| crystal | space group | method | remark | ΔEf [eV per atom] | measured |
|---|---|---|---|---|---|
| monoclinic Sr3NF3 | P2_1/m | MS1 | doubtful: it includes the strain energy of another functional's geometry | -2.73 | - |
| rhombohedral Hf3SSe5 | R3 | rVV10 | - | -1.35 | - |
| C15b ZrCu5 | - | MACE-MPA-0 (machine-learned potential) | - | -0.13 | - |
| hexagonal Rh3In | P6_3/mmc | r²SCAN+SOC | - | -0.20 | - |
| Hf5InN4 | Pm | r²SCAN+D3(BJ) | - | -1.45 | - |
| trigonal CsRb2I3 | P-3m1 | TM | - | -1.72 | - |
| tetragonal YGe2TaO8 | I-4 | r2SCAN | - | -2.63 | - |
| Li2InGaSe4 | I-4 | PET-OMat-S (machine-learned potential) | - | -0.90 | - |
| cubic MgTaRuIr | F-43m | TPSS | - | -0.52 | - |
| cubic CsLiSeO4 | F-43m | HSE06 | - | -1.50 | - |
| hexagonal TiNbAlC | P6_3mc | PBEsol | - | -0.70 | - |
| orthorhombic FrRbKNaOBr2 | Imm2 | r2SCAN | - | -1.68 | - |
| tetragonal LaScSe2 | P4/mmm | PBEsol | - | -1.71 | - |
| rhombohedral As3SbSe2Te4 | R3m | r²SCAN+D3(BJ) | - | -0.02 | - |
| trigonal NaAlS2 | P-3m1 | PBEsol | - | -1.23 | - |
| rhombohedral PtNiSi4 | R-3m | r2SCAN | - | -0.35 | - |
| orthorhombic HfTaTi2N4 | Pmmm | MS1 | doubtful: it includes the strain energy of another functional's geometry | -1.52 | - |
| cubic Hf8CN | Fm-3m | SevenNet-l3i5 (machine-learned potential) | - | -0.53 | - |
| orthorhombic PtSn4 | Ccce | optB88-vdW | doubtful: it includes the strain energy of another functional's geometry | -0.26 | - |
| HfNbCu | P4/nmm | HSE06 | - | -0.08 | - |
| rhombohedral Mg2Hg2ZnSe5 | R3m | BLYP+D3 | - | -0.89 | - |
| hexagonal scandium phosphide | P6_3/mmc | SCAN | - | -1.66 | ScP (Fm-3m): formation enthalpy = -343 kJ/mol (298 K, Knudsen effusion at 1767-2209 K) |
| tetragonal Hf2IrAg | P4/mmm | r²SCAN+D3(BJ)+SOC | - | -0.46 | - |
| hexagonal Li2Sr2PSb | P-6m2 | HSE06 | - | -1.04 | - |